First-principles data

| Crystal | Symmetry | Case | Functional | Remark | Maximum zone-center phonon frequency (no LO-TO splitting) [1/cm] | experimental value |
|---|---|---|---|---|---|---|
| AgInSr | Imm2 | -0.75% (001) biaxial strain | PET-OMAD-S (machine-learned potential) | without LO-TO splitting | 141 | - |
| Ca₄ClIN₂ | P6̄m2 | - | DFT-LDA | without LO-TO splitting | 510 | - |
| SnGeSi6 | Pm | +2.25% shear strain between [100] and [001] | DFT-LDA | without LO-TO splitting | 500 | - |
| CSi₃ | Imm2 | -1.5% (001) biaxial strain | CHGNet 0.3.0 (machine-learned potential) | without LO-TO splitting | 782 | - |
| O₄SnZn₂ | I4̄2m | - | DFT (PBEsol) | without LO-TO splitting | 651 | O4SnZn2 (inverse spinel, Fd-3m): highest zone-centre phonon 667 cm⁻¹ (ceramic, 300 K, Raman spectroscopy) |
| Mg₂SSe | I4̄2d | - | DFT (PBEsol) | without LO-TO splitting | 333 | - |
| La₄O₁₂Ti₃ | R3̄ | (0001)-plane biaxial strain: +2.25%, cell clamped out of plane | DFT (PBEsol) | without LO-TO splitting | 699 | - |
| Ga₄HfSb₄Ta₃ | I4mm | - | DFT (r2SCAN) | without LO-TO splitting | 230 | - |
| La2Co2O3S2 | I4/mmm | - | DFT (r2SCAN) | not the ground state; without LO-TO splitting | 500 | - |
| CdGeLi₂Se₂Te₂ | Fmm2 | - | PBEsol+D3 | without LO-TO splitting | 447 | - |
| GeP₃SbSiZn₂ | P1 | - | PET-MAD-S 1.6 (machine-learned potential) | without LO-TO splitting | 440 | - |
| N3Cl | Cmc21 | at 8 GPa | rVV10 | without LO-TO splitting | 2106 | - |
| Ge₅Sn₃ | R3m | - | DFT (PBEsol) | without LO-TO splitting | 252 | - |
| CuGePS | R3m | - | hybrid DFT (HSE06) | without LO-TO splitting | 426 | - |
| Pb₂SeTe | P4/nmm | +2.4% (001) biaxial strain | DFT (PBEsol) | without LO-TO splitting | 125 | - |
| hR24-B₃W | - | - | SG4 | without LO-TO splitting | 988 | - |